DFT-PBE predicts that NbAlN in P4/nmm has a volume of 13.2 Å³ per atom.
DFT-PBEsol predicts that Ga3AlAs4 in P3m1 (+0.75% uniaxial strain along [0001]) has a computed E_gap of 0.54 eV. In experiments on Ga0.75Al0.25As (alloy, F-43m), the band gap is 1.81 eV (film, 300 K, direct, reflectivity).
MACE-MPA-0 (machine-learned potential) gives CuAl5 in R-3c an isotropic shear modulus μ (Hill approximation) of 17.73 GPa, a VRH Young's modulus of 49.56 GPa, a stiffness matrix element C11 of 113.9 GPa, a stiffness matrix element C12 of 74.02 GPa, a stiffness matrix element C13 of 62.53 GPa and a stiffness matrix element C33 of 103.7 GPa.
DFT-PBE predicts that Na8VP4 in Fd-3m has a computed band gap on the k-point mesh, which may exceed the true gap (0 if below 0.1 eV) of 0.00 eV.
DFT-PBEsol gives HfGeO4 in P-4m2 a CBM effective mass of 0.23 m_e.
SevenNet-l3i5 (machine-learned potential) gives SrCaRu2O6 in Imm2 a heat of formation of -1.77 eV/atom.
PET-OMat-S+D3(BJ) (machine-learned potential) gives wurtzite ZnSe in P63mc a volume of 22.7 Å³ per atom. In the lab, it shows a volume of 22.39 Å³/atom (diffraction).
HSE06@PBE predicts that ordered CdSe0.5Te0.5 in P3m1 (+1.5% biaxial strain in the (0001) plane) has a computed minimum direct band gap of 0.868 eV.